DFT results

Calculations on rhombohedral NaTaO₃ [R3c, no. 161] with WC (remark: doubtful: it includes the strain energy of another functional's geometry) yield a formation energy of -2.78 eV/atom. When NaTaO3 (orthorhombic perovskite, Pnma) is measured, the formation enthalpy is -1378 kJ/mol (powder, 298 K, oxide melt solution calorimetry with thermochemical cycle).